Simulation summary

## monoclinic In3AsS3 (Cm, no. 8)
DFT-HSE06 results
calculated energy band gap: 1.15 eV

## monoclinic Sr3Al2As4 (C2/c, no. 15), at 1 GPa
DFT-HSE06 results
calculated energy band gap: 1.76 eV

## trigonal ZrHfS3Te (P3m1, no. 156)
DFT (LDA) results
calculated energy band gap: 0.00 eV

## MoN (P63/mmc), -2.4% biaxial strain in the (10-10) plane
DFT-HSE06 results
calculated energy band gap: 0.00 eV
expt.: unstrained MoN (phase not stated): band gap = 0 eV (a metal, no gap)

## rhombohedral Ba2ScBiO6 (R-3, no. 148), +2% biaxial strain in the (0001) plane, other dimensions held
mBEEF results
calculated energy band gap: 1.92 eV

## post-perovskite MgGeO3, +2% biaxial strain in the (010) plane, other dimensions held
DFT-HSE06 results
calculated energy band gap: 4.27 eV
expt.: unstrained MgGeO3 (Pbca): optical gap = 5.68 eV (polycrystal, 295 K, diffuse reflectance)

## Ag6TeSe6 (R-3m)
DFT-HSE06 results
calculated energy band gap: 0.00 eV

## trigonal SrZn2Ge2 (P-3m1, no. 164)
r²SCAN+D3(BJ) results
calculated energy band gap: 0.00 eV
expt.: SrZn2Ge2 (I4/mmm): band gap = 0 eV (metallic, no gap)

## tetragonal Ba3SiO5 (I4/mcm, no. 140)
DFT-HSE06 results
calculated energy band gap: 5.01 eV

## tetragonal CsCo2P2 (I4/mmm, no. 139), +0.8% uniaxial strain along [001]
DFT-HSE06 results
calculated energy band gap: 0.00 eV

## tetragonal Hf3ZrSn2 (P-4m2, no. 115), -1.5% biaxial strain in the (001) plane
rev-vdW-DF2 results
calculated energy band gap: 0.00 eV

## orthorhombic CaMgSe2 (Cmcm, no. 63)
LMBJ results
calculated energy band gap: 3.34 eV